DFT results

| Crystal | Space group | System | Functional | Remark | Result | measured |
|---|---|---|---|---|---|---|
| Rb2HfBr6 | I4/m | - | TASK | doubtful | hole eff. mass (directional harmonic avg.) 1.774 m₀ | - |
| TeOSe | P21/m | - | BEEF-vdW | doubtful: it relaxed to a cell whose proportions differ from the given one's by over 8% | volume 24.9 Å³ per atom | - |
| Pb4SnTe5 | R-3m | ε_biax = -3% in the (0001) plane | GFN1-xTB (tight binding) | - | volume 28.6 Å³ per atom | - |
| Sr2MgMoO6 | P-1 | - | hybrid DFT (HSE06) | - | volume 12.3 Å³ per atom | volume = 12.27 Å³/atom (diffraction) |
| Ba2Sr2Ti2Se7S | P1 | - | WC | doubtful: it includes the strain energy of another functional's geometry | ΔH_mix relative to BaSrTiS4 (P21/m) and BaSrTiSe4 (P21/m) -1.597 meV per atom | - |
| MgLuYAl | F-43m | - | PET-OMAD-S (machine-learned potential) | - | longitudinal acoustic velocity (polycrystalline average) 4.257 km/s; transverse sound velocity vt of the polycrystalline aggregate 2.446 km/s; θD from the mean sound velocity 282.8 K | - |
| Hg3Zn5S5Se3 | P3m1 | ε_biax = +2.4% in the (0001) plane | r²SCAN+rVV10 | - | volume 23.3 Å³ per atom | - |
| Sc2SiSe | C2/m | - | HSEsol | - | calculated band gap Eg 0.00 eV | - |
| LaPd2In | R-3m | - | hybrid DFT (HSE06) | - | volume 22.4 Å³ per atom | LaPd2In (P63/mmc): volume = 21.84 Å³/atom (293 K, diffraction) |
| LaAuSn | P63mc | - | DFT (r2SCAN) | - | lowest zone-center optical phonon frequency (negative if imaginary) 50.36 cm⁻¹ | - |
| Ti2Hf2CN3 | Imm2 | - | PET-OMat-S (machine-learned potential) | without LO-TO splitting | highest phonon wavenumber at q = 0 (without LO–TO splitting) 652 cm⁻¹ | - |
| zinc selenide | P3m1 | ε_biax = +1% in the (0001) plane | r²SCANh | - | calculated lowest direct band-gap energy E_dir 2.412 eV | unstrained ZnSe (F-43m): band gap = 2.8 eV (bulk) |
| AgCu3Pt2 | P3m1 | - | sX-LDA | - | electronic density of states near the Fermi level (within about 0.2 eV) 0.256 states/eV per atom | - |
| CrNi2PtN | P4/mmm | - | DFT (r2SCAN) | - | magnetic moment 0.77 μB/atom | - |
| CdZn5S5Se | P3m1 | - | DFT-PBEsol | - | lowest zone-center optical phonon frequency (negative if imaginary) 33.64 cm⁻¹ | - |
| Rb4Br3I | Cmmm | - | GW (G0W0 from HSE06) | - | calculated lowest direct band-gap energy E_dir 6.629 eV | - |
| SrYZn | P4/nmm | - | DFT-PBEsol | - | lowest zone-center optical phonon frequency (negative if imaginary) 65.67 cm⁻¹ | - |
| Hf3C2N | P-3m1 | - | MACE-MPA-0 (machine-learned potential) | - | volume 12.2 Å³ per atom | - |
| InAl3AsSb3 | R3m | - | hybrid DFT (HSE06) | - | CBM effective mass 0.16 m₀ | - |
| BeAg2Br4 | I-42m | - | PET-OMAD-S (machine-learned potential) | - | volume 28.2 Å³ per atom | - |
| LiAgCl2 | P-4m2 | - | PET-MAD-S 1.6 (machine-learned potential) | - | elastic stiffness coefficient c44 4.39 GPa; VRH Poisson's ratio 0.445; longitudinal acoustic velocity (polycrystalline average) 3.266 km/s; transverse sound velocity vt of the polycrystalline aggregate 1.025 km/s; θD from the mean sound velocity 121.5 K | - |
| Pb4Zn2SnTe7 | R3m | constrained to the Pb4Cd2SnTe7 lattice | DFT-PBEsol | - | calculated band gap Eg 0.00 eV | - |
| KCuCl2 | I-42d | ε_biax = +0.75% in the (001) plane | DFT (r2SCAN) | - | length of lattice vector a 7.169 Å; c 7.491 Å; mass per unit volume 2.994 g/cm3; ⟨dNN⟩ 2.540 Å; d_min(Cl–first shell) 2.336 Å; maximum distance from Cl to its first-shell neighbors 2.336 Å | - |
| TiPdSi | F-43m | - | hybrid DFT (HSE06) | - | calculated lowest direct band-gap energy E_dir 2.104 eV | - |
| HfTaIr4Zn2 | P4/mmm | - | PET-OMat-S (machine-learned potential) | - | E_form -0.65 eV/atom | - |
| PdPt7In4 | P-1 | - | DFT (r2SCAN) | - | volume 16.7 Å³ per atom | - |
| beryllium peroxide | Pa-3 | ε_biax = +2% in the (001) plane | DFT-PBEsol | - | lowest zone-center optical phonon frequency (negative if imaginary) 269.5 cm⁻¹; orientationally averaged electronic relative permittivity εr,∞ 3.802; isotropically averaged refractive index n(λ → ∞) 1.950 | - |
| Si4C3Ge | I-42m | +0.5% uniaxial deformation along [110] | hybrid DFT (HSE06) | - | length of lattice vector a 4.668 Å; c 9.181 Å; mass per unit volume 3.668 g/cm3; ⟨dNN⟩ 1.964 Å; d_min(Si–first shell) 1.909 Å; maximum distance from Si to its first-shell neighbors 1.966 Å | - |
| KLiMg2Bi2 | P4mm | - | DFT (r2SCAN) | - | mass per unit volume 4.485 g/cm3; ⟨dNN⟩ 3.086 Å; length of lattice vector a 4.683 Å; c 8.655 Å; Li-site bond length averaged over the 9 nearest neighbours 3.340 Å | - |
| HfInS | P4/nmm | - | r²SCAN-L | - | electronic density of states near the Fermi level (within about 0.2 eV) 0.368 states/eV per atom | - |
| CaMg5Se6 | C2/m | +0.5% biaxial strain in the (100) plane | hybrid DFT (HSE06) | - | calculated lowest direct band-gap energy E_dir 3.296 eV | - |
| ordered Mg0.25Cd0.75Te | Amm2 | - | DD-RSH-CAM | - | calculated lowest direct band-gap energy E_dir 2.162 eV | - |